Computed values

When a (100)-oriented surface of YSc₂InN₄ [I4̄m2, #119] (6.9 Å thick film) is calculated with GGA-PBE (remark: doubtful: it includes the strain energy of another functional's geometry), the surface energy is 0.96 J/m².
When TiVCo6N2 [Fm-3m] is calculated with WC, the calculated band gap is 0.00 eV.
We ran r²SCAN on SnSi₁₃ [R3, #146] and found that its calculated widest gap near the Fermi level is 0.771 eV and its calculated gap between filled and empty levels is 0.771 eV.
We ran PET-OMat-S (machine-learned potential) on Ge₄Si₃C [Cm, #8] and found that its volume is 19.1 Å³ per atom.
We ran GGA-PBE on a (112̄0)-oriented surface of Mg₃ZnO₄ [P3m1, #156] (8.2 Å thick film) and found that its ionization potential is 5.43 eV.
When GeSb2S2Te2 [R3m] is calculated with rev-vdW-DF2, the volume is 27.0 Å³ per atom.
When the (100) surface of In2AlAs2Sb [Imm2] (8.5 Å film) is calculated with DFT-LDA, the ionization potential is 5.04 eV.
When the (010) surface of Rh2SiGe [Pmc21] (6.4 Å film) is calculated with DFT-LDA, the density of states within about 0.2 eV of the Fermi level is 0.405 states/eV per atom.
We ran PW91 on a (101)-oriented surface of CoNiSi₄ [P4/mmm, #123] (12.4 Å thick film) (remark: doubtful: it includes the strain energy of another functional's geometry) and found that its surface energy is 1.34 J/m².
When a (112̄0)-oriented surface of InGaN₂ [R3m, #160] (8.5 Å thick film) is calculated with HSE06@PBE, the calculated band gap is 1.43 eV. Experiment gives In0.5Ga0.5N (alloy, wurtzite, P63mc) a band gap of 1.75 eV (film, 295 K, optical absorption).
When a (110)-oriented surface of zinc-blende beryllium telluride (13.9 Å thick film) is calculated with GGA-PBEsol, the ionization potential is 5.22 eV.
When a Bi dopant on a Sn site in ZrSnSe₃Te [P3m1, #156] (site fraction 1/4) is calculated with PBE+D3(BJ), the substitution energy is 0.80 eV.